Calculated properties

When Ti3V3C5N [No. 123] is calculated with MACE-MPA-0 (machine-learned potential), the enthalpy of formation is -0.82 eV per atom. When SrPbTeO6 [P312] is calculated with optB86b-vdW, the enthalpy of formation is -1.68 eV per atom. When Pd2Au [No. 139] is calculated with RPA@r2SCAN, the enthalpy of formation is -0.04 eV per atom. When Pd2In3 [No. 164] is calculated with r2SCAN+SOC, the enthalpy of formation is -0.55 eV per atom. When Pd2In3 (P-3m1) is measured, the formation enthalpy is -276.2 kJ/mol (powder, 320 K, liquid-tin solution calorimetry). When Ga2InAsSb2 [No. 44] is calculated with PBEsol, the enthalpy of formation is -0.13 eV per atom. We ran PBEsol on ordered In0.5Ga0.5S [No. 11] and found that its enthalpy of formation is -0.50 eV per atom. We ran r2SCAN on SrPb3Te4 [No. 65] and found that its enthalpy of formation is -0.88 eV per atom. When Na2HgSiS4 [No. 121] is calculated with r2SCAN+D4 (remark: doubtful: it includes the strain energy of another functional's geometry), the enthalpy of formation is -0.93 eV per atom. We ran r2SCAN on Y3CuPd2In3 [No. 174] and found that its enthalpy of formation is -0.78 eV per atom. We ran r2SCAN+D3(BJ) on ordered In0.4Al0.6P0.8Sb0.2 [No. 160] and found that its enthalpy of formation is -0.43 eV per atom. When Zr2TiSe6 [No. 12] is calculated with r2SCAN+rVV10, the enthalpy of formation is -1.47 eV per atom. We ran r2SCAN on LuLi2GaS4 [No. 82] and found that its enthalpy of formation is -1.53 eV per atom. We ran RPA@PBEsol on W3Cr [Fm-3m] (remark: doubtful: it includes the strain energy of another functional's geometry) and found that its enthalpy of formation is 0.08 eV per atom. When Nb2Ru [P-3m1] is calculated with RPA@r2SCAN, the enthalpy of formation is -0.26 eV per atom. We ran HSE06 on Rh2CoSb [No. 139] and found that its enthalpy of formation is -0.61 eV per atom. We ran HSE06 on ordered In0.75Al0.25Sb [No. 160] and found that its enthalpy of formation is -0.23 eV per atom.